Crystal & Space group & Theory & Result & measured \\
\hline
hexagonal Br$_{3}$CsMg & P6$_{3}$/mmc & r2SCAN+rVV10 & computed bandgap 4.96 eV & - \\
tetragonal C$_{2}$Li$_{5}$Nd$_{3}$ & P4/mmm & the free ion's multiplets & effective magnetic moment of the free f ion at room temperature 3.7 μB & - \\
trigonal AsGeLaO$_{6}$ & P312 & HSE & computed smallest direct gap 6.06 eV & - \\
KBiSc2Se6 & Cm & HSE06+D3 & net magnetization 0.00 Bohr magnetons per atom & - \\
vacancy-ordered double perovskite Cl$_{6}$Cs$_{2}$Sn & - & HSEsol & computed smallest direct gap 4.15 eV; computed electronic band gap E$_{g}$ with SOC included 4.12 eV; theoretical density 3.53 g/cm³; formation energy ΔE$_{cp}$ relative to the most competing phases -82 meV/atom & band gap 3.9 eV (vacancy-ordered double perovskite) \\
rhombohedral F$_{6}$MnSr & R$\bar{3}$m & r2SCAN+U & theoretical density 4.30 g/cm³ & density 4.43 g/cm³ (BaGeF6 type, powder, X-ray density) \\
Ru2MnGe & Cmcm & r²SCAN & mean atomic volume 13.4 Å³/atom & - \\
rhombohedral IO$_{3}$Tl & R3m & r2SCANh & heat of formation -0.52 eV/atom & formation enthalpy -267.4 kJ/mol (298.15 K, evaluated thermochemical data) \\
hexagonal Bi$_{6}$LiMn$_{6}$ & P$\bar{6}$2m & r²SCAN & heat of formation -0.07 eV/atom & - \\
hexagonal BaPt & P6$_{3}$/mmc & r²SCAN & theoretical density 9.05 g/cm³; formation energy ΔE$_{cp}$ relative to the most competing phases -62 meV/atom; cohesive energy of the solid 4.75 eV/atom; density of states at the Fermi level 0.25 per eV per atom & - \\
orthorhombic Lu$_{2}$Ni$_{2}$Pb & Immm & r²SCAN & G 32 GPa; Young modulus 86 GPa & - \\
tetragonal GeO$_{2}$ & - & HSE & computed bandgap 3.74 eV & band gap 4.6 eV (rutile) \\
hexagonal LaPtSb & P6$_{3}$/mmc & GGA-PBE & mean atomic volume 25.7 Å³/atom & - \\
hexagonal Mn$_{6}$ScSn$_{6}$ & P6/mmm & GGA-PBE & heat of formation -0.09 eV/atom & - \\
tetragonal OPb & P$\bar{4}$2$_{1}$m & r2SCAN+rVV10 & theoretical density 9.91 g/cm³; formation energy ΔE$_{cp}$ relative to the most competing phases 31 meV/atom; cohesive energy of the solid 4.22 eV/atom & OPb (phase not stated): density 9.53 g/cm³, cohesive energy 661.5 kJ/mol, or 3.428 eV per atom (298 K) \\
tetragonal Cl$_{6}$Cs$_{2}$Mo & I4/mmm & r2SCAN+rVV10 & heat of formation -1.83 eV/atom & Cl6Cs2Mo (Fm-3m): formation enthalpy -1512 kJ/mol, or -1.741 eV/atom (single crystal, 298 K) \\